Compound	Space group	System	Theory	Remark	Computed bandgap [eV]	expt.
tetragonal PbSrTi$_2$O$_6$	P4/mmm	-	DFT-HSE06	-	3.3	Pb0.5Sr0.5TiO3 (alloy): optical gap = 3.55 eV (film)
WMoO6	Pmc21	-	DFT-r2SCAN	-	1.6	-
rhombohedral Ge$_3$C (11-20)	R3m	film thickness 3.7 Å	DFT-PBE	-	0.5	-
hexagonal CaCu$_4$Pt	P-6m2	-	DFT-r2SCAN	-	0.0	-
hcp iridium (10-10)	P6$_3$/mmc	film thickness 9.4 Å	vdW-DF-C09	-	0.0	bulk Ir (Fm-3m): band gap = 0 eV (a metal, no gap)
zinc-blende ZnS	F-43m	-	DFT-HSE06	-	3.5	band gap = 3.54 eV (β, 300 K)
monoclinic Bi$_2$Sb$_2$Te$_5$Se	Cm	nanosheet, thickness of 2 layers	DFT (LDA)	-	0.4	-
tetragonal hafnium titanate	I4$_1$md	-	HSEsol	-	3.9	HfTiO4 (orthorhombic, Pbcn): optical gap = 3.42 eV (film, annealed, indirect allowed transition, XPS Hf:Ti 0.38:0.62, optical absorption)
orthorhombic CsCNS (100)	Pnma	film thickness 11.9 Å	PBE0@PBE	-	5.9	-
2H-molybdenum ditelluride	P6$_3$/mmc	nanosheet, thickness of 2 layers	HSE06@PBE	-	1.4	MoTe2 (P63/mmc): optical gap = 1.1 eV (monolayer, direct)
L10 CoPt	P4/mmm	(101) surface, 13.1 Å film	WC	-	0.0	bulk CoPt (phase not stated): band gap = 0 eV (metallic, no gap)
monoclinic InGa$_2$Al$_2$As$_5$ (010)	Cm	film thickness 8.2 Å	DFT-HSE06	-	1.8	-
indium(III) phosphide (110)	-	film thickness 12.5 Å	HSE06@PBE	-	1.8	bulk InP (sphalerite, F-43m): band gap = 1.3 eV
rhombohedral CoNi (11-20)	R-3m	film thickness 6.1 Å	DFT (LDA)	-	0.0	-
monoclinic Nb$_3$Co$_4$Al$_5$	Pm	-	optB88-vdW	-	0.0	-
rhombohedral CuHFCl	R3m	nanosheet, thickness of 2 layers	DFT-HSE06	doubtful: the step to a band edge, which was taken from another method's bands, may not hold here	0.0	-